{"compound": "orthorhombic Ir4NiCo", "space_group": "No. 36", "method": "r2SCAN", "volume [Å³/atom]": 13.2}
{"compound": "tetragonal CuRhYGe2", "space_group": "No. 119", "method": "r2SCAN", "volume [Å³/atom]": 17.2}
{"compound": "BaRh2Sn2", "space_group": "Fddd", "method": "r2SCAN", "volume [Å³/atom]": 25.3}
{"compound": "La4IrAg", "space_group": "F-43m", "method": "r2SCAN", "volume [Å³/atom]": 29.7}
{"compound": "rhombohedral CdCe3Rb3S8", "space_group": "No. 166", "method": "r2SCAN+rVV10", "volume [Å³/atom]": 29.4}
{"compound": "cubic Cd3CaCs4Cl12", "space_group": "No. 229", "method": "r2SCAN+rVV10", "volume [Å³/atom]": 29.0}
{"compound": "Tm6Ni2Ga", "space_group": "Immm", "method": "r2SCAN", "volume [Å³/atom]": 23.0}
{"compound": "tetragonal Zn22Ce3", "space_group": "No. 141", "method": "r2SCAN", "volume [Å³/atom]": 16.3, "experiment": "volume = 17.05 Å³/atom (diffraction)"}
{"compound": "hexagonal AlCo3Zr2", "space_group": "No. 194", "method": "r2SCAN", "volume [Å³/atom]": 14.5}
{"compound": "W4Rh5Cu", "space_group": "Pmmm", "method": "r2SCAN", "volume [Å³/atom]": 14.3}
{"compound": "monoclinic PuSc2Rb3Se6", "space_group": "No. 12", "method": "r2SCAN+rVV10", "volume [Å³/atom]": 28.7}
{"compound": "monoclinic C8H7Cl4N2O2", "space_group": "No. 11", "method": "r2SCAN+rVV10", "volume [Å³/atom]": 11.5, "experiment": "volume = 11.99 Å³/atom (100 K, diffraction)"}
{"compound": "orthorhombic RuMn3", "space_group": "No. 63", "method": "r2SCAN", "volume [Å³/atom]": 13.9}
{"compound": "orthorhombic CuAg2IBr2", "space_group": "No. 36", "method": "r2SCAN+rVV10", "volume [Å³/atom]": 28.4}
{"compound": "monoclinic Al2RaCl8", "space_group": "No. 13", "method": "r2SCAN+rVV10", "volume [Å³/atom]": 30.4}
{"compound": "TaIr2", "space_group": "I41/amd", "method": "r2SCAN", "volume [Å³/atom]": 15.2}